PET-OMat-S (machine-learned potential) run on YCoAl2 [Cmcm], +1% axial strain in the [100] direction (remark: without LO-TO splitting) finished: highest optical phonon frequency at Γ = 336 cm⁻¹
rVV10 run on W2Se3Te [P3m1], -1.5% (0001) biaxial strain (remark: without LO-TO splitting) finished: highest optical phonon frequency at Γ = 288 cm⁻¹
r2SCAN+D3(BJ) run on 3R-tungsten diselenide [R3m] (remark: without LO-TO splitting) finished: highest optical phonon frequency at Γ = 309 cm⁻¹; vs experimental value: WSe2 (P63/mmc): highest zone-centre phonon = 310 cm⁻¹ (resonant Raman scattering)
GGA-PBEsol run on GePtS2Se2 [Imm2] (remark: without LO-TO splitting) finished: highest optical phonon frequency at Γ = 335 cm⁻¹